Computed values

Within r2SCAN, BeCuAgSiS4 in I-4 is found to have a ΔHf of -0.65 eV per atom.

TaVSi4 in Cm (at the lattice parameters of TaNbSi4) was studied in r2SCAN, where its avg. NN distance rNN equals 2.606 Å and its mean V-site bond distance (CN = 11) equals 2.706 Å.

When ScAgO2 (R-3m) is measured, the optical gap is 3.8 eV (powder, diffuse reflectance). Within GW (G₀W₀@r2SCAN), ScAgO2 in P63/mmc is found to have a theoretical band gap of 3.71 eV.

Hf3Si4C7 in R3m was studied in HSE06 (remark: without LO-TO splitting), where its highest-frequency Γ mode without LO–TO splitting equals 884 cm⁻¹.